Computed values

WP2 (space group C2/m), +1.2% uniaxial strain along [001] by GGA-PBE => density of states within about 0.2 eV of the Fermi level 0.280 states/eV per atom, energy relative to the unstrained cell 1.855 meV/atom, uniaxial stress, positive in tension 3.476 GPa
beta-tin Ge (space group I41/amd) by PBEsol+D3 => density of states within about 0.2 eV of the Fermi level 0.396 states/eV per atom, mean Fermi velocity 13.51 10⁵ m/s
B1 SbY by revTPSS => bulk modulus 62 GPa; vs observed: bulk modulus 58 GPa
ordered Sn0.125Si0.375Ge0.5 (space group I-42m), +1.2% shear, axes [001] and [110] by SevenNet-0 (machine-learned potential) => lowest optical phonon at the zone centre (negative if imaginary) 85.43 cm⁻¹
Co4CuNi3 (space group Pmmm), under 2 GPa by DFT-LDA => net moment 0.99 μB/atom
ordered Ta0.5Nb0.5Ru3 (space group P4/mmm), +0.8% biaxial strain parallel to (001) by PET-MAD-S 1.6 (machine-learned potential) => energy relative to the unstrained cell 1.085 meV/atom, mean in-plane stress, positive in tension 1.490 GPa
SiGe (space group Pmma), at 1.5 GPa by GFN1-xTB (tight binding) => lowest optical phonon at the zone centre (negative if imaginary) 76.01 cm⁻¹
CuFeMgMo (space group P4mm) by PET-OMat-S (machine-learned potential) => lowest optical phonon at the zone centre (negative if imaginary) 121.5 cm⁻¹
FeNi3 (space group Fm-3m) by r²SCAN (remark: doubtful: it includes the strain energy of another functional's geometry) => energy of formation 0.01 eV/atom
Al4C4Zr (space group P-3m1) by GGA-PBE => volume 11.9 Å³/atom
PtSeTeZn (space group P4/mmm) by r²SCAN => volume 20.3 Å³/atom
LaY (space group R3m), -1.5% biaxial strain parallel to (0001) by r²SCAN => lattice constant a 3.648 Å, lattice constant c 53.66 Å, density 5.505 g/cm³, mean distance to the nearest neighbour 3.608 Å, shortest distance from La to its first shell of neighbours 3.623 Å, longest distance from La to its first shell of neighbours 3.769 Å
LiGaGe-type LiSbZn, under 6 GPa by PBE+D3 => mean electron mass 0.32 m_e
3C-SiC (space group F-43m) by PBE+D3(BJ) => density 3.238 g/cm³, mean distance to the nearest neighbour 1.883 Å, lattice constant a 4.349 Å, shortest distance from Si to another atom 1.883 Å; vs observed: density 3.21 g/cm³ (3C), a = 4.36 Å (3C, 298 K)
ordered W0.5Mo0.5Co3 (space group P-6m2), uniaxial strain ∥ [11-20]: +1% by EAM (force field) => energy relative to the unstrained cell -40.85 meV/atom, uniaxial stress, positive in tension -10.83 GPa
GeSb (space group Fm-3m), +3% biaxial strain parallel to (001), zero out-of-plane strain by RPBE+SOC (remark: doubtful) => density of states at the Fermi level 0.570 states/eV per atom
NbO6PbSr2 (space group P4/mmm) by GGA-PBEsol => energy of formation -2.36 eV/atom
Al4CuRu (space group P4/mmm) by GGA-PBE => volume 17.1 Å³/atom
Y2MoN2O2 (space group P-6m2), at 2.5 GPa by GGA-PBE => volume 13.6 Å³/atom
BaNiSTe (space group Pmm2) by GGA-PBEsol => lattice constant a 4.518 Å, lattice constant b 4.677 Å, lattice constant c 9.339 Å, density 5.986 g/cm³, mean distance to the nearest neighbour 2.609 Å, shortest distance from Te to its first shell of neighbours 2.469 Å
ClGePSn, 2D sheet, both in-plane lattice constants changed by +2.25% by rev-vdW-DF2 => electron affinity 4.80 eV
ZrTiN2 (space group R-3m) by SevenNet-0 (machine-learned potential) => volume 11.0 Å³/atom
RuW (space group Imma) by GGA-PBEsol => density of states within about 0.4 eV of the Fermi level 0.852 states/eV per atom, energy relative to the R-3m order -50.99 meV/atom
ordered Mo0.75W0.25S2, 2D sheet by GGA-PBEsol => electron affinity 4.16 eV
CaTeO4 (space group Cmcm) by MACE-MPA-0 (machine-learned potential) => lowest optical phonon at the zone centre (negative if imaginary) 46.23 cm⁻¹
O8Ru3W (space group Cmmm) by MACE-MPA-0 (machine-learned potential) => lowest optical phonon at the zone centre (negative if imaginary) 122.6 cm⁻¹
HfZn3 (space group Pm-3m) by PET-OMAD-S (machine-learned potential) => lowest optical phonon at the zone centre (negative if imaginary) 107.1 cm⁻¹
Al2PAs (space group R3m) by GGA-PBEsol => shear modulus (Hill average) 42.50 GPa, Young's modulus (Hill average) 108.2 GPa, elastic constant C11 144.2 GPa, elastic constant C12 51.22 GPa, elastic constant C13 42.18 GPa
PbS2Sn (space group Pmc2_1) by HSE06@PBE => computed band gap 1.28 eV; vs observed: PbS2Sn (Pnma): optical gap 1.05 eV
alpha-PbO2-type O2Ti, +0.75% biaxial strain parallel to (100) by GGA-PBE => longest distance from O to its first shell of neighbours 2.133 Å, strain normal to the (100) plane -0.748 %
O2Si (space group P6_322) by HSE06@PBE => computed smallest direct gap 7.378 eV; vs observed: O2Si (P42/mnm): optical gap 8.75 eV (single crystal, 290 K, optical absorption threshold)
HfS4V (space group P-4m2) by SevenNet-0 (machine-learned potential) (remark: doubtful) => energy of formation -0.97 eV/atom